compound; space group; theory; result; experiment
In2ScGaAl4O12; P1; SevenNet-0 (machine-learned potential); "G_H 63.67 GPa; aggregate Young's modulus Y (VRH) 166.6 GPa; highest phonon frequency at q = 0 for the cell used in the calculation 761.2 1/cm; energy relative to the composition-weighted average of InGaAl2O6 and InScAl2O6 in their Cm forms 3.848 meV per atom; ν (Hill average) 0.308; polycrystalline longitudinal elastic wave velocity v_l 7.057 km s⁻¹"; -
K4Na2Al2AsP3; Cm; DFT-PBE; "G_H 15.89 GPa; aggregate Young's modulus Y (VRH) 38.92 GPa; highest phonon frequency at q = 0 for the cell used in the calculation 365.1 1/cm; energy relative to the composition-weighted average of K2NaAlAs2 and K2NaAlP2 in their Ibam forms 1.148 meV per atom; ν (Hill average) 0.225; polycrystalline longitudinal elastic wave velocity v_l 4.480 km s⁻¹"; -
RuCuAl4; P4/mmm; SevenNet-0 (machine-learned potential); "G_H 21.04 GPa; aggregate Young's modulus Y (VRH) 59.29 GPa; C11 130.3 GPa; C12 87.70 GPa; C13 100.9 GPa; C33 150.5 GPa"; -
CaMg2I6; C2/m; MACE-MPA-0+D3(BJ) (machine-learned potential); "G_H 8.98 GPa; aggregate Young's modulus Y (VRH) 22.73 GPa; ν (Hill average) 0.265"; -
PaSb2; P4/nmm; MACE-MPA-0 (machine-learned potential); "G_H 38.45 GPa; aggregate Young's modulus Y (VRH) 99.68 GPa; C11 123.8 GPa; C12 85.74 GPa; C13 43.16 GPa; C33 143.2 GPa"; -
Al2CTe; R3m; SevenNet-l3i5 (machine-learned potential); "G_H 27.08 GPa; aggregate Young's modulus Y (VRH) 71.51 GPa; C11 140.2 GPa; C12 59.53 GPa; C13 24.17 GPa; C33 113.0 GPa"; -
cubic CsCdCl3; Pm-3m; PET-MAD-S 1.6 (machine-learned potential); "G_H 16.95 GPa; aggregate Young's modulus Y (VRH) 43.57 GPa; C11 61.39 GPa; C12 19.99 GPa; C44 14.83 GPa; ν (Hill average) 0.285"; -
CsKRb2Zr2F12; P3m1; PET-MAD-S 1.6 (machine-learned potential); "G_H 13.75 GPa; aggregate Young's modulus Y (VRH) 35.40 GPa; highest phonon frequency at q = 0 for the cell used in the calculation 564.9 1/cm; energy relative to the composition-weighted average of CsRbZrF6 and KRbZrF6 in their P-3m1 forms 2.221 meV per atom; ν (Hill average) 0.287; polycrystalline longitudinal elastic wave velocity v_l 3.410 km s⁻¹"; -
Ni3Pt5GeSi7; Pm; PET-OMat-S (machine-learned potential); "G_H 64.97 GPa; aggregate Young's modulus Y (VRH) 172.4 GPa; highest phonon frequency at q = 0 for the cell used in the calculation 422.7 1/cm; energy relative to the composition-weighted average of Ni8GeSi7 and Pt8GeSi7 in their Pm forms 2.306 meV per atom"; -
Sr2PdPt3; R-3m; PET-OMat-S (machine-learned potential); "G_H 43.93 GPa; aggregate Young's modulus Y (VRH) 115.5 GPa; highest phonon frequency at q = 0 for the cell used in the calculation 189.6 1/cm; energy relative to the composition-weighted average of SrPt2 and SrPd2 in their Fd-3m forms -3.399 meV per atom; ν (Hill average) 0.315; polycrystalline longitudinal elastic wave velocity v_l 3.721 km s⁻¹"; -
BaSrAl7Ga; Cm; MACE-MPA-0 (machine-learned potential); "G_H 28.93 GPa; aggregate Young's modulus Y (VRH) 73.59 GPa; highest phonon frequency at q = 0 for the cell used in the calculation 321.5 1/cm; energy relative to the composition-weighted average of BaSrGa8 and BaSrAl8 in their C2/m forms -11.78 meV per atom; ν (Hill average) 0.272; polycrystalline longitudinal elastic wave velocity v_l 5.111 km s⁻¹"; -
normal spinel Mg2SnO4; -; r²SCAN+D3(BJ)-ATM; "G_H 73.01 GPa; aggregate Young's modulus Y (VRH) 190.3 GPa; C11 216.8 GPa; C12 133.5 GPa; C44 106.3 GPa; ν (Hill average) 0.303"; -
MgSiO3; Ibam; SevenNet-0 (machine-learned potential); "G_H 32.75 GPa; aggregate Young's modulus Y (VRH) 89.82 GPa; highest phonon frequency at q = 0 for the cell used in the calculation 1075 1/cm; ν (Hill average) 0.371; polycrystalline longitudinal elastic wave velocity v_l 8.309 km s⁻¹; transverse sound velocity v_t of the polycrystalline aggregate 3.759 km s⁻¹"; "MgSiO3 (Pbca): Poisson's ratio = 0.215 (295 K, Voigt-Reuss-Hill average of measured elastic constants); MgSiO3 (bridgmanite, Pnma): longitudinal speed of sound = 10.94 km/s; MgSiO3 (enstatite, orthorhombic pyroxene): shear modulus = 75.7 GPa (298 K, isotropic average); MgSiO3 (perovskite, Pnma): transverse speed of sound = 6.58 km/s (298 K); MgSiO3 (phase not stated): Young's modulus = 90 GPa (ceramic)"
SnGe2W3O15; Cm; SevenNet-l3i5 (machine-learned potential); "G_H 65.43 GPa; aggregate Young's modulus Y (VRH) 171.4 GPa; highest phonon frequency at q = 0 for the cell used in the calculation 971.1 1/cm; ν (Hill average) 0.310; polycrystalline longitudinal elastic wave velocity v_l 5.928 km s⁻¹; transverse sound velocity v_t of the polycrystalline aggregate 3.111 km s⁻¹"; -
Cd2TeSe; P-4m2; DFT-PBE; "G_H 14.36 GPa; aggregate Young's modulus Y (VRH) 38.49 GPa; energy relative to the composition-weighted average of CdTe and CdSe in their F-43m forms 13.42 meV per atom; ν (Hill average) 0.341; polycrystalline longitudinal elastic wave velocity v_l 3.288 km s⁻¹; transverse sound velocity v_t of the polycrystalline aggregate 1.617 km s⁻¹"; -
NaYZnN2; I4mm; DFT-PBE; "G_H 43.81 GPa; aggregate Young's modulus Y (VRH) 111.8 GPa; C11 154.8 GPa; C12 26.38 GPa; C13 39.34 GPa"; -
InGa2Al3P6; Cm; GFN1-xTB (tight binding); "G_H 35.69 GPa; aggregate Young's modulus Y (VRH) 91.61 GPa; highest phonon frequency at q = 0 for the cell used in the calculation 383.9 1/cm; energy relative to the composition-weighted average of GaAlP2 and InAlP2 in their R3m forms -38.85 meV per atom"; -
InGaBP3; P3m1; PET-OMat-S (machine-learned potential); "G_H 37.50 GPa; aggregate Young's modulus Y (VRH) 97.32 GPa; C11 124.7 GPa; C12 47.65 GPa; C13 48.75 GPa; C33 196.3 GPa"; -
CuAg3O2; R-3m; MACE-MPA-0 (machine-learned potential); "G_H 1.86 GPa; aggregate Young's modulus Y (VRH) 5.53 GPa; highest phonon frequency at q = 0 for the cell used in the calculation 580.9 1/cm; energy relative to the composition-weighted average of Cu2O and Ag2O in their Pn-3m forms -11.85 meV per atom; ν (Hill average) 0.486"; -
Mo2WO9; Cmmm; r²SCAN+rVV10; "G_H 115.4 GPa; aggregate Young's modulus Y (VRH) 286.3 GPa; highest phonon frequency at q = 0 for the cell used in the calculation 965.5 1/cm; ν (Hill average) 0.240; polycrystalline longitudinal elastic wave velocity v_l 8.341 km s⁻¹; transverse sound velocity v_t of the polycrystalline aggregate 4.878 km s⁻¹"; -
Cd8TeSe7; P3m1; PET-MAD-S 1.6+D3(BJ) (machine-learned potential); "G_H 13.81 GPa; aggregate Young's modulus Y (VRH) 37.82 GPa; highest phonon frequency at q = 0 for the cell used in the calculation 189.9 1/cm; energy relative to the composition-weighted average of CdTe and CdSe in their P63mc forms 6.160 meV per atom; ν (Hill average) 0.369; polycrystalline longitudinal elastic wave velocity v_l 3.440 km s⁻¹"; -
Zr3SSe5; Cm; PET-OMAD-S+D3(BJ) (machine-learned potential); "G_H 31.88 GPa; aggregate Young's modulus Y (VRH) 77.18 GPa; ν (Hill average) 0.210"; -
ScInN2; C2/m; PET-OMat-S+D3(BJ) (machine-learned potential); "G_H 113.1 GPa; aggregate Young's modulus Y (VRH) 281.5 GPa"; -
L12 Pd3Au; -; SevenNet-l3i5 (machine-learned potential); "G_H 45.90 GPa; aggregate Young's modulus Y (VRH) 125.5 GPa; mixing enthalpy (reference states: Au and Pd, both in space group Fm-3m) -54.48 meV per atom; ν (Hill average) 0.367; polycrystalline longitudinal elastic wave velocity v_l 4.048 km s⁻¹; transverse sound velocity v_t of the polycrystalline aggregate 1.855 km s⁻¹"; -
K2Y2SO3; Pm; MACE-MPA-0 (machine-learned potential); "G_H 30.50 GPa; aggregate Young's modulus Y (VRH) 77.45 GPa; highest phonon frequency at q = 0 for the cell used in the calculation 445.5 1/cm; energy relative to the composition-weighted average of KYS2 and KYO2 in their R-3m forms 71.24 meV per atom; ν (Hill average) 0.270; polycrystalline longitudinal elastic wave velocity v_l 5.171 km s⁻¹"; -
In3GaN4; Pm; PET-MAD-S 1.6 (machine-learned potential); "G_H 64.29 GPa; aggregate Young's modulus Y (VRH) 168.6 GPa; ν (Hill average) 0.311; Vickers hardness H_V from an empirical formula 9.707 GPa; polycrystalline longitudinal elastic wave velocity v_l 5.892 km s⁻¹; transverse sound velocity v_t of the polycrystalline aggregate 3.084 km s⁻¹"; -
MgCdSSe; P3m1; r²SCAN+D3(BJ)-ATM; "G_H 17.06 GPa; aggregate Young's modulus Y (VRH) 46.45 GPa; C11 79.80 GPa; C12 46.91 GPa; C13 40.07 GPa; C33 89.06 GPa"; -
In4P3N; P-43m; DFT-PBE; "G_H 32.40 GPa; aggregate Young's modulus Y (VRH) 84.06 GPa; energy relative to the composition-weighted average of InP and InN in their F-43m forms 95.30 meV per atom; ν (Hill average) 0.297; Vickers hardness H_V from an empirical formula 4.893 GPa; polycrystalline longitudinal elastic wave velocity v_l 4.740 km s⁻¹"; -
InGa5P5As; P3m1; DFT-PBE; "G_H 44.59 GPa; aggregate Young's modulus Y (VRH) 110.3 GPa; C11 135.7 GPa; C12 39.97 GPa"; -
Zr3CuPd3Si2; P-62m; SevenNet-l3i5 (machine-learned potential); "G_H 43.18 GPa; aggregate Young's modulus Y (VRH) 118.1 GPa; C11 192.8 GPa; C12 113.1 GPa; C13 134.0 GPa; C33 195.9 GPa"; -
HfZr2Ta3N6; P-62m; PET-OMAD-S (machine-learned potential); "G_H 151.4 GPa; aggregate Young's modulus Y (VRH) 383.0 GPa; highest phonon frequency at q = 0 for the cell used in the calculation 659.2 1/cm; energy relative to the composition-weighted average of ZrTaN2 and HfTaN2 in their P-6m2 forms -0.889 meV per atom"; -
Sc3B5As4P4; Pm; PET-OMat-S (machine-learned potential); "G_H 17.55 GPa; aggregate Young's modulus Y (VRH) 43.33 GPa; highest phonon frequency at q = 0 for the cell used in the calculation 829.9 1/cm"; -